DFT results

Crystal	Symmetry	System	Functional	Result	observed
ordered Cd0.25Mg0.75O	Pm, #6	-	DFT-r2SCAN	hole mass (harmonic mean over directions) 1.379 m_e	-
C6Ta4TiW	C2/m, #12	biaxially strained by -1.2% in the (100) plane	PET-MAD-S 1.6 (machine-learned potential)	volume 11 Å³ per atom	-
Ge3Si2Sn	P3m1, #156	+2.4% uniaxial strain parallel to [1-100]	DFT-PBE	volume 25 Å³ per atom	-
Al2BiO6Sc	I-42m, #121	-	DFT-r2SCAN	formation energy -2.8 eV per atom	-
WMoTe4	Cm	-0.8% uniaxial strain along [010]	rev-vdW-DF2	longest distance from W to its first shell of neighbours 2.737 Å; mean transverse strain 0.198 %	-
LiLa4AuO8	Cmmm	-	DFT-PBE	hole mass (harmonic mean over directions) 4.063 m_e	-
NbZrCN	P4/mmm	-	DFT-PBE	theoretical band gap 0.0 eV	-
cubic niobium nitride	-	-	DFT (LDA)	volume 11 Å³ per atom	volume = 10.47 Å³/atom (diffraction)